First-principles data

Mn5Si3-type pentatitanium trisilicide, Ti-site Lu (8-fold site), 1-in-20 replacement by DFT-PBEsol → electronic DOS in a window of about ±0.4 eV centered on the Fermi energy 0.719 states/eV per atom
Si2CN4 (Aea2) by hybrid DFT (HSE06) → cell length a 5.485 angstrom, b lattice parameter 13.90 angstrom, unit-cell edge length c 4.858 angstrom [lab value: a = 5.44, b = 13.58, c = 4.81 Å (powder, diffraction, on the paper's own axes)]
delafossite AgAlO2 (R-3m), Zn substituting for Al, 1 in 7 by r2SCAN+D4 → substitutional energy 5.66 eV
Hf₃RuZn₂ (P4/mmm, #123), (110) facet, film thickness 6.9 Å by N12 → workfunction 3.91 eV
NbIr₈ (I4/mmm, #139), neutral Nb-on-Ir antisite defect (next to 11 Ir and 1 Nb), calculated in a cell of 27 atoms by rVV10 → electronic DOS in a window of about ±0.4 eV centered on the Fermi energy 0.908 states/eV per atom
Y2Au2Sn (P42/mnm) by r2SCAN+rVV10 → electronic DOS in a window of about ±0.4 eV centered on the Fermi energy 0.420 states/eV per atom
Ge₁₁Si (R3, #146), neutral Ge vacancy (site 4 of 7), calculated in a cell of 48 atoms by AM05 → calculated E_LUMO − E_HOMO 0.000 eV
Sr₂P₂O₇ (strontium pyrophosphate) (C2/m, #12) by DFT-PBEsol → cell volume per atom 14.7 Å³/atom [lab value: Sr2P2O7 (Pna21): volume = 14.42 Å³/atom (diffraction)]